Simulation summary

Task: estimate the DFT (PBEsol) result for zinc-blende cadmium sulfide.
Answer: Poisson's ratio (Hill average) 0.369, longitudinal speed of sound in a polycrystal 4.179 km/s, transverse speed of sound in a polycrystal 1.903 km/s and elastic Debye temperature 218.9 K
Experiment gives CdS (P63mc) a Poisson's ratio of 0.364 (isotropic average of measured elastic constants), a longitudinal speed of sound of 4.5 km/s (300 K) and a Debye temperature of 216 K (calorimetric, low-temperature limit, T = 0; Mn impurity present). Experiment gives CdS (wurtzite, P63mc) a transverse speed of sound of 1.84 km/s.